Computed values

We ran r2SCAN+D3(BJ) on a neutral titanium antisite on the scandium site (next to 4 Hf and 8 Zr) in Sc₂HfZr₄Ti in #123 (periodic cell with 32 atoms) and found that its density of states within about 0.4 eV of the Fermi energy is 1.420 states/eV per atom. We ran HSE06 hybrid DFT on Cr substituting for In in CuAu-ordered CuInS2 in P-4m2 (1 in 8) and found that its calculated largest gap near EF is 0.611 eV, its calculated HOMO-LUMO energy gap ΔEHL is 0.611 eV, its total spin magnetic moment of the cell is 3 μ_B and its highest spin moment of any atom is 3.173 μ_B. As measured, undoped CuInS2 (chalcopyrite, I-42d) has a band gap of 1.53 eV (single crystal, 300 K, spectroscopic ellipsometry). When Ca₄YSe₅ in #87 is calculated with SevenNet-0 (machine-learned potential), the ΔHf is -2.0 eV/atom. We ran HSE06 hybrid DFT on GdPtAl₄Ge₂ in #12 and found that its density of states within about 0.4 eV of the Fermi energy is 0.166 states/eV per atom, its spin polarisation near the Fermi level is 9.71 % and its highest spin moment of any atom is 7.102 μ_B. When Cu₃Ag₄AuAl in #8 is calculated with EAM (force field), the volume per atom is 15 Å³ per atom. We ran r2SCAN+D3(BJ) on Ta substituting for In in β-InSe in P63/mmc (1 in 16) and found that its cell length a is 4.017 Å, its cell length c is 16.95 Å, its average distance from the dopant site to its 4 nearest neighbors is 2.583 Å and its atomic volume change ΔΩ/Ω0 is -0.665 %. When the (100) surface plane of CaCo₂Si₂N in #139 (3.7 Å thick) is calculated with r2SCAN+rVV10, the work function Φ is 4.0 eV. When the (11-20) surface of ScZnIn in P63mc (6.7 Å film) is calculated with MACE-MPA-0 (machine-learned potential), the γ_surf is 1.1 J/m^2. We ran r2SCAN meta-GGA on the (110) surface plane of Ti₃NbRu₄ in #123 (8.7 Å thick) and found that its work function Φ is 4.6 eV. We ran r2SCAN meta-GGA on the (010) surface plane of InGa₃AsSb₃ in #8 (11.0 Å thick) and found that its mean NN distance is 2.746 Å, its z_max − z_min of the slab's atomic positions is 9.376 Å and its minimum distance between any two atoms is 2.536 Å. When a neutral native calcium interstitial in CaRuO₄ in #80 (24-atom cell, μi = μi(pure element)) is calculated with DFT (PBEsol) (remark: doubtful), the defect formation energy is -3.4 eV. When Cr3Ru in P4/mmm is calculated with PBEsol+DMFT, the largest paramagnetic-state d-shell local moment at long times is 0.393 μ_B and the largest instantaneous d-electron local moment is 2.022 μ_B. When the (112̄0) surface plane of BaSc₂S₃ in #164 (3.8 Å thick) is calculated with vdW-DF3-opt2, the work function Φ is 2.6 eV. When a (001) film of Nb2Ru (about 10 Å thick, with V for the outermost Nb) is calculated with PBEsol+SOC, the calculated band gap is 0.0 eV. We ran r2SCAN meta-GGA on the (111) surface of WO2 in Fm-3m (14.1 Å film) and found that its γ_surf is 1.1 J/m^2. We ran r2SCAN+D3(BJ)-ATM on Mg₄Pt₄ZnIn₃ in #215 and found that its volume per atom is 20 Å³ per atom.